First-principles data

HSE06 hybrid DFT gives cerium substituting for titanium ($\mathrm{Ce_{Ti}}$) in TiO$_{2}$-II (1 of 8 replaced) a calculated maximum gap around the Fermi energy of 3.975 eV and a calculated E$_{gap}$ (HOMO-LUMO) of 3.975 eV. Experimentally, TiO2 (Pbcn) has an optical gap of 3.18 eV (nanostructure, roughly, taken as an indirect gap, at an unstated temperature, by EELS and diffuse reflectance, on a nanocrystalline powder).

HSEsol gives a neutral vacant tellurium site ($\mathrm{Va_{Te}}$) (site 3 of 3) in MgCd$_{3}$SeTe$_{3}$ in R3m (32-atom supercell) a calculated maximum gap around the Fermi energy of 1.243 eV and a calculated E$_{gap}$ (HOMO-LUMO) of 1.243 eV.

WC gives Si substituting for Ge in TiGeO4 in P21212 (1 in 8) a calculated maximum gap around the Fermi energy of 2.006 eV and a calculated E$_{gap}$ (HOMO-LUMO) of 2.006 eV.

DFT (PBEsol) gives magnesium substituting for gold ($\mathrm{Mg_{Au}}$) in NaAuO$_{2}$ in Cmcm (1 of 8 replaced) a calculated maximum gap around the Fermi energy of 1.128 eV and a calculated E$_{gap}$ (HOMO-LUMO) of 0.000 eV.

r2SCAN meta-GGA predicts that a neutral vacant rubidium site ($\mathrm{Va_{Rb}}$) in Rb$_{2}$Zn$_{3}$S$_{4}$ in Ibam (36-atom supercell) has a calculated maximum gap around the Fermi energy of 3.364 eV and a calculated E$_{gap}$ (HOMO-LUMO) of 0.000 eV.

GW (G0W0@r2SCAN) predicts that a neutral vacant magnesium site ($\mathrm{Va_{Mg}}$) in ordered Mg$_{0.5}$Zn$_{0.5}$O in P$\bar{4}$m2 (32-atom supercell) (remark: doubtful) has a calculated maximum gap around the Fermi energy of 1.724 eV. Measurements on Mg0.5Zn0.5O (alloy) find a band gap of 4.5 eV (film).

HSEsol gives a neutral vacant silver site ($\mathrm{Va_{Ag}}$) in CsAgAu$_{2}$Se$_{2}$ in C2/m (36-atom supercell) a calculated maximum gap around the Fermi energy of 1.987 eV, a total magnetization of the cell of 1 Bohr magnetons and a maximum site-projected spin moment of 0.095 Bohr magnetons.

HSE06 hybrid DFT gives a neutral P vacancy (next to 3 Al and 1 Ga) in GaAl2P2As in Cm (36-atom cell) a calculated maximum gap around the Fermi energy of 1.635 eV and a calculated E$_{gap}$ (HOMO-LUMO) of 0.000 eV.

HSE06 hybrid DFT gives SrCu$_{2}$GeSe$_{4}$ in Ama2 a calculated maximum gap around the Fermi energy of 1.814 eV and a calculated E$_{gap}$ (HOMO-LUMO) of 1.814 eV.

HSE06 hybrid DFT predicts that Co substituting for Cu in Cu2Al2SSe3 in C2 (8.33% Co) has a calculated maximum gap around the Fermi energy of 1.875 eV, a calculated E$_{gap}$ (HOMO-LUMO) of 1.875 eV, a total magnetization of the cell of 2 Bohr magnetons and a maximum site-projected spin moment of 1.868 Bohr magnetons.

HSE12s predicts that gold substituting for nickel ($\mathrm{Au_{Ni}}$) in inverse spinel NiFe$_{2}$O$_{4}$ in Imma (1 of 4 replaced) has a calculated maximum gap around the Fermi energy of 1.872 eV, a calculated E$_{gap}$ (HOMO-LUMO) of 1.872 eV, a total magnetization of the cell of 45 Bohr magnetons and a maximum site-projected spin moment of 4.294 Bohr magnetons.

HSE06 hybrid DFT gives iron substituting for copper ($\mathrm{Fe_{Cu}}$) in SrCu$_{2}$O$_{2}$ in I4$_{1}$/amd (1 of 12 replaced) a calculated maximum gap around the Fermi energy of 1.704 eV, a calculated E$_{gap}$ (HOMO-LUMO) of 1.704 eV, a total magnetization of the cell of 3 Bohr magnetons and a maximum site-projected spin moment of 2.833 Bohr magnetons. In the lab, undoped SrCu2O2 (I41/amd) shows a band gap of 3.3 eV.